First-principles data

When hexagonal NaLi2CuS2 (P-6m2, hexagonal) is calculated with DFT-PBEsol, the theoretical band gap is 0.5 eV.

When rhombohedral NaY2FeO6 (R-3, rhombohedral) is calculated with hybrid DFT (HSE06), the theoretical band gap is 2.8 eV.

When rhombohedral potassium niobium oxide is calculated with RPBE, the theoretical band gap is 2.2 eV.

When monoclinic Mo2S3Se (P21/m, monoclinic) (uniaxial [010] strain of +0.5%) is calculated with r2SCAN+rVV10, the theoretical band gap is 0.8 eV. Experiment gives Mo2S3Se (alloy, P63/mmc) an optical gap of 1.79 eV (1 layer, photoluminescence).

When HfTi3N2 (Pmn21) is calculated with DFT-PBEsol, the theoretical band gap is 0.0 eV.

When orthorhombic V3Mn3Sn2 (Amm2, orthorhombic) is calculated with WC, the theoretical band gap is 0.0 eV.

We ran hybrid DFT (HSE06) on rhombohedral Sc8AlInN10 (R-3m, rhombohedral) and found that its theoretical band gap is 1.2 eV.

When Ge2SbGaTe5 (P3m1) (-1.2% uniaxial strain along [0001]) is calculated with AM05, the theoretical band gap is 0.0 eV.

When orthorhombic KNaNiF4 (Fmm2, orthorhombic) (under 2.5 GPa) is calculated with DFT (r2SCAN), the theoretical band gap is 3.4 eV.

When zincblende zinc(II) selenide (F-43m, cubic) (+3.6% (001) biaxial strain) is calculated with GW (G₀W₀@PBEsol), the theoretical band gap is 2.0 eV. Measurements on unstrained ZnSe (F-43m) find a band gap of 2.69 eV (free-exciton photoluminescence at room temperature).

When SiGeN2O (P21) (+2% biaxial strain in the (100) plane) is calculated with GW (G₀W₀@PBE), the theoretical band gap is 5.7 eV.

We ran revPBE on B2 NiMn (Pm-3m, cubic) (under 16 GPa) and found that its theoretical band gap is 0.0 eV. Experiment gives NiMn (L1_0, P4/mmm) at ambient pressure a band gap of 0 eV (a metal, no gap).

We ran DFT-PBEsol on monoclinic Cd3ZnSe4 (Cm, monoclinic) (-1% (010) biaxial strain) and found that its theoretical band gap is 0.6 eV.

When hexagonal ScHf5 (P-62m, hexagonal) (under 1 GPa) is calculated with DFT (LDA), the theoretical band gap is 0.0 eV.

We ran HSE03 on tetragonal KLaZrTiO6 (I-4, tetragonal) and found that its theoretical band gap is 3.9 eV.

We ran DFT-PBE on cubic beryllium sulphide (F-43m, cubic) (at the lattice parameters of BeSe) and found that its theoretical band gap is 3.5 eV. In the lab, unstrained BeS (F-43m) shows a band gap of 5.5 eV.